1. Gd2SiB (space group Amm2, no. 38): r2SCAN bulk modulus K 90 GPa
2. protactinium boride (PaB12) (space group P63/mmc, no. 194), (11-22) surface plane: r2SCAN E_vac − EF 4.73 eV
3. Cd4SbP3 (space group Pc, no. 7), temperature: 600, bands: hse06, carriers: holes, doping: 19: phonons at Γ and the response to a field (r2SCAN+rVV10) relative permittivity εr (static, AMSET input) 25.6, ħω_po 14 meV
4. hafnium gallium carbide (Hf2GaC) (space group P63/mmc, no. 194), spin-orbit: if heavy: the Boltzmann equation for a metal (on r2SCAN's electron-phonon coupling, with PBEsol's spin-orbit correction) resistivity due to phonon scattering at 300 K, calculated with the r2SCAN functional and any correction for spin-orbit interaction 19.63 uOhm cm, ρph(300 K) along the best-conducting direction (r2SCAN, SOC-corrected where applicable) 14.17 uOhm cm, r2SCAN electrical resistivity anisotropy ratio (max/min, including any SOC correction) 6.03, r2SCAN electron mean free path at 300 K, including any spin-orbit correction 9.9 nm, τ_Drude(300 K) 14.2 fs, r2SCAN resistivity of a square wire of width 8 nm at 300 K, including any spin-orbit correction 25.0 uOhm cm
5. chalcopyrite BeSnAs2: Kwant, on bands from HSE06 with spin-orbit coupling (remark: or more, for an indirect gap, without phonons) zero-bias specific tunnel resistance 5 log₁₀ of Ω cm²
6. yttrium palladium silicide (YPdSi2) (space group Cmcm, no. 63), (150) surface plane: r2SCAN+rVV10 specific surface energy 1.42 J/m²
7. Sc3Zr5N8 (space group R-3m): LDA bulk modulus K 261 GPa
8. TlHg3Cd3SnAs3Se12 (space group R3, no. 146), (11-20) surface plane: r2SCAN+rVV10 (remark: may be polar) specific surface energy 0.48 J/m²
9. HfAl3 intermetallic (space group P4/mmm, no. 123): r2SCAN ρ 6.37 g/cc, formation energy with respect to competing phases -51 meV/atom, cohesive energy 4.72 eV/atom, DOS at EF 0.25 per eV per atom [measured: HfAl3 (I4/mmm): density = 6.31 g/cm³ (X-ray)]
10. Cs7TlNi8Cr12O48 (space group R3, no. 146), temperature: 300: r2SCAN+U (remark: without scattering by spins) largest principal value of the r2SCAN+U BTE lattice thermal conductivity tensor at 300 K 0.96 W/m·K, average lattice thermal conductivity of the isotopically pure crystal at 300 K (BTE, r2SCAN+U) 0.91 W/m·K, κL along a at 300 K (BTE, r2SCAN+U) 0.89 W/m·K, lattice thermal conductivity along the b axis at 300 K (BTE, r2SCAN+U) 0.89 W/m·K, r²SCAN+U Boltzmann transport lattice thermal conductivity κ_lat along [001] at 300 K 0.96 W/m·K
11. HfGeTe4 (space group Cm, no. 8): HSE06 theoretical energy gap 0.97 eV [measured: HfGeTe4 (Cmc21): band gap = 0.6 eV (UV-vis-NIR absorption)]
12. lutetium oxide (Lu2O3) (space group Amm2, no. 38): PBE0 magnetic moment 0.00 μ_B/atom
13. Al4Rh2O9 (space group P-3c1): HSE06 theoretical energy gap 3.94 eV
14. K4MgP14 (space group C2/c): HSE06 theoretical energy gap 2.81 eV
15. K2NiZn6 intermetallic (space group P321, no. 150): r2SCAN E_form -0.07 eV/atom
16. lead iron oxide (PbFe2O4) (space group Pnma, no. 62): r2SCAN+U E_form -1.49 eV/atom
17. LiPdCrO4 (space group Imma): r2SCAN+U E_form -1.68 eV/atom
18. BeSiS3 (space group P-42m, no. 111): r2SCAN magnetic moment 0.00 μ_B/atom
19. CaB2C16 (space group C2/m, no. 12): r2SCAN ρ 1.94 g/cc, formation energy with respect to competing phases 53 meV/atom, cohesive energy 7.24 eV/atom, DOS at EF 0.00 per eV per atom
20. scandium gold tin silicide (Sc2Au2SnSi) (space group R3m, no. 160): r2SCAN magnetic moment 0.00 μ_B/atom
21. Gd3PS3 (space group Pm-3m), temperature: 300, mass of: S, mass: 79.0: Boltzmann equation in r2SCAN, with S's mass set to 79 (remark: without scattering by spins) r2SCAN Boltzmann-transport lattice thermal conductivity κ_lat at 300 K, averaged over x, y and z, with the mass of one element artificially changed 5.71 W/m·K, phonon thermal conductivity κph in the highest-κ direction at 300 K, from the Boltzmann equation with r2SCAN and a modified mass for one element 5.71 W/m·K, minimum over directions of the lattice thermal conductivity κl at 300 K from r2SCAN Boltzmann transport with mass substitution on one element 5.71 W/m·K, r2SCAN-BTE phonon thermal conductivity anisotropy factor (highest/lowest direction) at 300 K after changing the atomic mass of one element 1.00, r2SCAN BTE isotope-pure κph at T = 300 K, averaged over directions, with one element assigned a different mass 5.76 W/m·K, BTE-calculated LTC along the a axis at 300 K using r2SCAN with one element assigned a different mass 5.71 W/m·K
22. LaGeAsO6 (space group P-6c2): r2SCAN magnetic moment 0.00 μ_B/atom
23. SeO2 (space group P21, no. 4): r2SCAN+rVV10 bulk modulus K 23 GPa
24. zinc beryllium oxide (ZnBe15O16) (space group P3m1, no. 156): r2SCAN rigidity modulus 149 GPa, E 363 GPa
25. manganese gallium germanide (MnGa2Ge) (space group P42/mnm, no. 136): r2SCAN bulk modulus K 82 GPa
26. Ba2MgO3 (space group C2/c): DD-RSH-CAM with spin-orbit coupling theoretical lowest direct band-to-band transition energy minus band gap in DD-RSH-CAM 0.00 eV
27. CsPdH3 (space group Immm): r2SCAN+rVV10 magnetic moment 0.00 μ_B/atom
28. Sc4Pt4Sb3Te (space group P-43m): r2SCAN rigidity modulus 43 GPa, E 114 GPa
29. 1T-PtS2, carriers: holes: PBEsol, with HSE06's band energies (remark: not converged) hole mobility along the highest-mobility axis (full matrix elements) 41 cm² V⁻¹ s⁻¹, basal-plane hole mobility (tetragonal, trigonal or hexagonal crystal) 41 cm² V⁻¹ s⁻¹
30. indium tungsten nitride (InWN2) (space group P-6m2, no. 187): r2SCAN, from the optical spectrum Drude plasma frequency 4.67 eV
31. WB (space group P63/mmc): time-dependent r2SCAN position of the main maximum of −Im(1/ε) in TD-DFT 26.3 eV
32. zinc-blende BeO: HSE06 theoretical energy gap 8.68 eV [measured: BeO (P63mc): band gap = 10.6 eV]